Calculated properties

r2SCAN predicts that Zn2NI (Pnma) has an optical dielectric constant of 5.93, an ionic dielectric constant of 15.5, an optical refractive index of 2.44, a n_max − n_min of 0.077, a below-gap reflectance of 0.175 and an electronic part of the polarisability (α_el) of 11.8 Å³ per formula unit.

HSE06 predicts that BaVF5 (C2/c) has an optical dielectric constant of 2.11, an optical refractive index of 1.45, a n_max − n_min of 0.036, a below-gap reflectance of 0.034 and an electronic part of the polarisability (α_el) of 8.16 Å³ per formula unit.

HSE06 gives CuBe2GaTe4 (I-42m) an optical dielectric constant of 8.00, an optical refractive index of 2.83, a n_max − n_min of 0.004, a below-gap reflectance of 0.228 and an electronic part of the polarisability (α_el) of 32.9 Å³ per formula unit.

r2SCAN+U+rVV10 and HSE06 gives ferrous hydrazinium sulfate (P-1) an optical dielectric constant of 2.55, an ionic dielectric constant of 3.40, an optical refractive index of 1.60, a n_max − n_min of 0.030, a below-gap reflectance of 0.053 and an electronic part of the polarisability (α_el) of 17.4 Å³ per formula unit.

HSE06 gives high-temperature clinoenstatite (magnesium metasilicate) an optical dielectric constant of 2.63, an optical refractive index of 1.62, a n_max − n_min of 0.009, a below-gap reflectance of 0.056 and an electronic part of the polarisability (α_el) of 4.51 Å³ per formula unit. Experimentally, MgSiO3 (Pbca) has an electronic permittivity of 2.76 (along a, 60 K, polarised infrared reflectance). Experimentally, MgSiO3 (clinoenstatite) has a refractive index of 1.66 (at 589 nm, single listed index). Experimentally, MgSiO3 (enstatite, Pbca) has a size of the birefringence of 0.009 (single crystal, at 589 nm, natural mineral, gamma minus alpha).

r2SCAN gives BiSc3(BO3)4 (R32) (remark: has imaginary modes) an optical dielectric constant of 3.83, an optical refractive index of 1.96, a n_max − n_min of 0.090, a below-gap reflectance of 0.105, an electronic part of the polarisability (α_el) of 25.5 Å³ per formula unit and a highest polar LO phonon frequency of 1401 1/cm.

r2SCAN gives Ba(OH)Cl (Pnma) an optical dielectric constant of 3.10, an ionic dielectric constant of 9.01, an optical refractive index of 1.76, a n_max − n_min of 0.016, a below-gap reflectance of 0.076 and an electronic part of the polarisability (α_el) of 7.15 Å³ per formula unit.

r2SCAN gives F7IPb4 (Cmcm) (remark: has imaginary modes) an optical dielectric constant of 3.98, an optical refractive index of 2.00, a n_max − n_min of 0.082, a below-gap reflectance of 0.110, an electronic part of the polarisability (α_el) of 27.2 Å³ per formula unit and a highest polar LO phonon frequency of 376 1/cm.

r2SCAN and HSE06 predicts that AsGdOZn (P4/nmm) has an optical dielectric constant of 8.59, an ionic dielectric constant of 16.0, an optical refractive index of 2.93, a n_max − n_min of 0.412, a below-gap reflectance of 0.241 and an electronic part of the polarisability (α_el) of 12.0 Å³ per formula unit.

r2SCAN predicts that F4KOV (P21/c) has an optical dielectric constant of 2.35, an ionic dielectric constant of 4.63, an optical refractive index of 1.53, a n_max − n_min of 0.029, a below-gap reflectance of 0.044 and an electronic part of the polarisability (α_el) of 7.46 Å³ per formula unit.

HSE06 gives β-nickelous oxalate an optical dielectric constant of 3.16, an optical refractive index of 1.78, a n_max − n_min of 0.276, a below-gap reflectance of 0.078 and an electronic part of the polarisability (α_el) of 6.88 Å³ per formula unit.

HSE06 predicts that orthorhombic Nb2Ni4O9 (Pbcn) has an optical dielectric constant of 4.83, an optical refractive index of 2.20, a n_max − n_min of 0.064, a below-gap reflectance of 0.140 and an electronic part of the polarisability (α_el) of 21.3 Å³ per formula unit.

r2SCAN predicts that cubic CsMgPO4·6H2O (remark: has imaginary modes) has an optical dielectric constant of 2.25, an optical refractive index of 1.50, a n_max − n_min of 0.000, a below-gap reflectance of 0.040, an electronic part of the polarisability (α_el) of 17.7 Å³ per formula unit and a highest polar LO phonon frequency of 3318 1/cm.

r2SCAN predicts that In4O12Sn3 (P1) has an optical dielectric constant of 4.41, an ionic dielectric constant of 12.9, an optical refractive index of 2.10, a n_max − n_min of 0.004, a below-gap reflectance of 0.126 and an electronic part of the polarisability (α_el) of 29.4 Å³ per formula unit.

r2SCAN and r2SCAN+rVV10 gives Rb2(N3)I (P4/mbm) an optical dielectric constant of 2.80, an ionic dielectric constant of 2.68, an optical refractive index of 1.67, a n_max − n_min of 0.122, a below-gap reflectance of 0.063 and an electronic part of the polarisability (α_el) of 13.7 Å³ per formula unit.

r2SCAN and r2SCAN+rVV10 gives GeS4Sr2 (Ama2) an optical dielectric constant of 4.67, an ionic dielectric constant of 5.65, an optical refractive index of 2.16, a n_max − n_min of 0.066, a below-gap reflectance of 0.135 and an electronic part of the polarisability (α_el) of 23.4 Å³ per formula unit.

r2SCAN gives PrLuO3 (Pnma) an optical dielectric constant of 4.32, an ionic dielectric constant of 21.2, an optical refractive index of 2.08, a n_max − n_min of 0.071, a below-gap reflectance of 0.123 and an electronic part of the polarisability (α_el) of 9.05 Å³ per formula unit.

r2SCAN+U and HSE06 gives FeO4VZn (C2/m) an optical dielectric constant of 4.89, an ionic dielectric constant of 9.28, an optical refractive index of 2.21, a n_max − n_min of 0.052, a below-gap reflectance of 0.142 and an electronic part of the polarisability (α_el) of 10.1 Å³ per formula unit.

r2SCAN gives N3PSi (P21) an optical dielectric constant of 3.94, an ionic dielectric constant of 3.69, an optical refractive index of 1.98, a n_max − n_min of 0.119, a below-gap reflectance of 0.109 and an electronic part of the polarisability (α_el) of 6.62 Å³ per formula unit.

HSE06 gives Ba2GeO2S2 (P21/m) an optical dielectric constant of 3.88, an optical refractive index of 1.97, a n_max − n_min of 0.070, a below-gap reflectance of 0.106 and an electronic part of the polarisability (α_el) of 18.4 Å³ per formula unit.

r2SCAN+U and HSE06 gives NiO8P2Ti (R3) an optical dielectric constant of 3.33, an ionic dielectric constant of 6.96, an optical refractive index of 1.82, a n_max − n_min of 0.012, a below-gap reflectance of 0.085 and an electronic part of the polarisability (α_el) of 14.9 Å³ per formula unit.

HSE06 gives ErPdSb (F-43m) an optical dielectric constant of 14.6, an optical refractive index of 3.82, a n_max − n_min of 0.000, a below-gap reflectance of 0.343 and an electronic part of the polarisability (α_el) of 13.5 Å³ per formula unit.

r2SCAN and r2SCAN+rVV10 gives Ba2S2Se2Si (P21/m) an optical dielectric constant of 4.81, an ionic dielectric constant of 5.72, an optical refractive index of 2.19, a n_max − n_min of 0.050, a below-gap reflectance of 0.140 and an electronic part of the polarisability (α_el) of 26.5 Å³ per formula unit.

HSE06 predicts that tetragonal calcium titanium trioxide perovskite has an optical dielectric constant of 5.05, an optical refractive index of 2.25, a n_max − n_min of 0.012, a below-gap reflectance of 0.148 and an electronic part of the polarisability (α_el) of 7.67 Å³ per formula unit. Experimentally, CaTiO3 (Pnma) has an electronic permittivity of 6 (square of refractive index) and a refractive index of 2.35 (average index). Experimentally, CaTiO3 (perovskite, Pnma) has a size of the birefringence of 0.017 (at 589 nm).

r2SCAN and HSE06 predicts that Ba2RuO2Se2 (C2/m) has an optical dielectric constant of 6.97, an ionic dielectric constant of 9.66, an optical refractive index of 2.64, a n_max − n_min of 0.713, a below-gap reflectance of 0.203 and an electronic part of the polarisability (α_el) of 24.7 Å³ per formula unit.

HSE06 predicts that ytterbium fluoride selenite (P21/c) has an optical dielectric constant of 3.32, an optical refractive index of 1.82, a n_max − n_min of 0.148, a below-gap reflectance of 0.085 and an electronic part of the polarisability (α_el) of 8.18 Å³ per formula unit.

HSE06 gives rhombohedral antimony(III) iodide an optical dielectric constant of 6.62, an optical refractive index of 2.57, a n_max − n_min of 0.363, a below-gap reflectance of 0.194 and an electronic part of the polarisability (α_el) of 25.6 Å³ per formula unit. As measured, SbI3 (R-3) has an electronic permittivity of 5.3 (in the basal plane), a refractive index of 2.78 (at 589 nm, 298 K) and a size of the birefringence of 0.46 (single crystal, at 700 nm, 295 K, uniaxial negative).

HSE06 predicts that strontium molybdate(VI) (Cmcm) has an optical dielectric constant of 2.98, an optical refractive index of 1.73, a n_max − n_min of 0.074, a below-gap reflectance of 0.071 and an electronic part of the polarisability (α_el) of 9.44 Å³ per formula unit. Experiment gives SrMoO4 (scheelite, I41/a) a refractive index of 1.94 (single crystal).

HSE06 gives Cr2O11Te4 (P21/c) an optical dielectric constant of 4.10, an optical refractive index of 2.03, a n_max − n_min of 0.088, a below-gap reflectance of 0.115 and an electronic part of the polarisability (α_el) of 31.3 Å³ per formula unit.

HSE06 predicts that PbLuCuSe3 (Cmcm) has an optical dielectric constant of 9.50, an optical refractive index of 3.08, a n_max − n_min of 0.172, a below-gap reflectance of 0.260 and an electronic part of the polarisability (α_el) of 24.9 Å³ per formula unit.

r2SCAN+U and HSE06 gives CaO6Si2V (C2/c) an optical dielectric constant of 3.07, an ionic dielectric constant of 4.84, an optical refractive index of 1.75, a n_max − n_min of 0.044, a below-gap reflectance of 0.075 and an electronic part of the polarisability (α_el) of 11.0 Å³ per formula unit.

r2SCAN and HSE06 predicts that Ag2F7Ge (C2/c) (remark: has imaginary modes) has an optical dielectric constant of 3.06, an optical refractive index of 1.75, a n_max − n_min of 0.805, a below-gap reflectance of 0.074, an electronic part of the polarisability (α_el) of 15.7 Å³ per formula unit and a highest polar LO phonon frequency of 638 1/cm.